3R-calcium disilicide, uniaxial strain ε = -2.4% along [11-20]
functional: PBEsol
phonon-limited resistivity at 300 K: 32.9 μΩ cm
experiment: unstrained CaSi2 (3-layer polytype, R-3m): resistivity = 33.2 μΩ cm (polycrystal, 273 K)